First-principles data

| Formula | Space group | System | Functional | Remark | Result | lab value |
|---|---|---|---|---|---|---|
| Sc$_3$Rh$_3$Fe$_2$CoCd$_3$ | Imm2 | - | HSE12s | doubtful: it relaxed to a cell whose proportions differ from the given one's by over 8% | net magnetic moment μ 0.6 Bohr magnetons per atom | - |
| Ge$_2$As$_2$Te$_5$ | P$\bar{3}$m1 | - | r2SCAN+rVV10 | - | calculated lowest direct bandgap 0.412 eV | - |
| Ga2BiSbO8 | Cmmm | - | HSE06 | - | calculated lowest direct bandgap 1.844 eV | - |
| RhCo$_2$Al$_4$ | R$\bar{3}$m | - | SevenNet-l3i5 (machine-learned potential) | - | bulk modulus B 148 GPa | - |
| L12 Fe$_3$Ge | - | - | AM05 | - | DOS near E$_F$ (about ±0.4 eV) 0.964 states/eV per atom; spin polarisation of the electronic states near the Fermi level -56.55 %; maximum atom-resolved spin moment 2.103 Bohr magnetons | ordered moment 2.2 μB (for Fe, magnetization and Mossbauer spectroscopy) |
| LaAl | P2$_1$/m | - | PBEsol | - | calculated energy band gap 0.0 eV | LaAl (Cmcm): band gap 0 eV (a metal, no gap) |
| Ca$_2$Ni | I4/mcm | - | r2SCAN | - | E$_{form}$ 0.0 eV/atom | - |
| SrCaCo$_4$Ge$_4$ | Cmmm | - | r2SCAN+rVV10 | - | volume per atom 16 Å3/atom | - |
| purple plague (AuAl$_2$) | Fm$\bar{3}$m | - | PET-OMat-S (machine-learned potential) | - | lowest optical phonon frequency at Γ (imaginary shown as negative) 203.3 1/cm | - |
| L12 Pd3Sn | Pm-3m | -1.5% biaxial strain in the (111) plane | PBEsol | - | strain energy 7.205 meV per atom; half-trace of the in-plane stress tensor (compression negative) -5.130 GPa | - |
| Hf$_2$RuCu | P4/mmm | - | PBEsol | - | calculated energy band gap 0.0 eV | - |
| AgTlI$_4$ | I$\bar{4}$ | at 3 GPa | r2SCAN | - | lowest optical phonon frequency at Γ (imaginary shown as negative) 32.56 1/cm | - |